First-principles data

Experiment gives CuGaTe2 (I-42d) a Young's modulus of 60.4 GPa (chalcopyrite, ultrasound). r²SCAN+rVV10 gives chalcopyrite copper gallium ditelluride a modulus of elasticity in shear (isotropic) of 28.3 GPa, a tensile modulus (isotropic) of 72.9 GPa, an effective isotropic Poisson ratio of 0.289, an elastic modulus C11 of 81.9 GPa, an elastic modulus C12 of 45.6 GPa and an elastic modulus C13 of 45.6 GPa. DFT (LDA) predicts that smithsonite (ZnCO3) (R-3c) has a modulus of elasticity in shear (isotropic) of 62.3 GPa, a tensile modulus (isotropic) of 164 GPa, an effective isotropic Poisson ratio of 0.318, an elastic modulus C11 of 293 GPa, an elastic modulus C12 of 133 GPa and an elastic modulus C13 of 96.9 GPa. Experimentally, SrTiO3 (Pm-3m) has a shear modulus of 117 GPa (cubic perovskite), a Young's modulus of 267 GPa, a Poisson's ratio of 0.226 (perovskite, cubic, 298 K, Hill average of single-crystal constants, ultrasonic pulse), a C11 of 318.1 GPa (cubic, single crystal) and a C12 of 102.7 GPa (single crystal, 300 K). revTPSS predicts that cubic strontium titanium trioxide (No. 221) has a modulus of elasticity in shear (isotropic) of 118 GPa, a tensile modulus (isotropic) of 290 GPa, an effective isotropic Poisson ratio of 0.232, an elastic modulus C11 of 342 GPa, an elastic modulus C12 of 99.6 GPa and an elastic modulus C13 of 99.6 GPa. When ZrO2 (P21/c) is measured, the shear modulus is 97 GPa (monoclinic, polycrystal, extrapolated to zero porosity), the Young's modulus is 240 GPa (monoclinic, ceramic) and the Poisson's ratio is 0.3 (monoclinic, ceramic). optB86b-vdW gives baddeleyite (zirconium(IV) oxide) a modulus of elasticity in shear (isotropic) of 89.0 GPa, a tensile modulus (isotropic) of 226 GPa, an effective isotropic Poisson ratio of 0.269, an elastic modulus C11 of 288 GPa, an elastic modulus C12 of 161 GPa and an elastic modulus C13 of 72.0 GPa.